HSE06 hybrid DFT run on LaPO4 [I4_1/amd] finished: calculated minimum direct energy gap = 7.465 eV [experimental value: LaPO4 (P21/c): band gap 8.7 eV]
HSE06@PBE run on cubic SrF2 [Fm-3m], -2.4% biaxial strain in the (001) plane finished: calculated minimum direct energy gap = 9.267 eV
HSE06@PBE run on Al2GaP2Sb [Cm] finished: calculated minimum direct energy gap = 1.400 eV
r²SCAN+D4 run on SiC [P3m1] finished: calculated minimum direct energy gap = 2.705 eV [experimental value: SiC (cubic, F-43m): smallest direct gap 6.0 eV (300 K)]
HSE06@PBE run on rock-salt SrS [Fm-3m], -0.5% uniaxial strain along [001] finished: calculated minimum direct energy gap = 3.974 eV [experimental value: unstrained SrS (NaCl type, Fm-3m): smallest direct gap 4.83 eV (single crystal, 2 K, direct gap at X point)]
PBE0@PBE run on rock-salt NaF [Fm-3m] finished: calculated minimum direct energy gap = 9.269 eV [experimental value: band gap 12.0 eV (298 K, approximate value)]
r²SCAN+D4 run on greenockite (CdS) finished: calculated minimum direct energy gap = 1.647 eV [experimental value: band gap 2.4 eV (295 K)]
GGA-PBEsol run on wurtzite BP, +2.4% (11-20) biaxial strain, out-of-plane dimension fixed finished: calculated minimum direct energy gap = 2.436 eV [experimental value: BP (F-43m): smallest direct gap 4.25 eV (film, photo- and electroreflectance)]